Task: estimate the DFT-HSE06 result for K1 Lu1 O2 in R-3m.
Answer: average volume per atom 15 Å3/atom

Task: estimate the DFT (LDA) result for Ce1 In1 in P4/mmm.
Answer: average volume per atom 24 Å3/atom

Q: What does DFT-r2SCAN give for Al1 Ni2 Sc1 in Fm-3m?
A: The average volume per atom is 14 Å3/atom.

Q: What does DFT-r2SCAN give for Ba1 In3 Zn1 in I4mm?
A: The average volume per atom is 27 Å3/atom.

Task: estimate the DFT-r2SCAN result for rubidium hexafluorostannate in P-3m1.
Answer: average volume per atom 17 Å3/atom

Q: What does DFT-HSE06 give for lithium metagermanate in Cmc2_1?
A: The average volume per atom is 11 Å3/atom.
Experimentally, Li2GeO3 (Cmc21) has a volume of 10.66 Å³/atom (diffraction).

Q: What does r²SCAN+rVV10 give for I1 Sb1 Sr2 in R-3m?
A: The average volume per atom is 39 Å3/atom.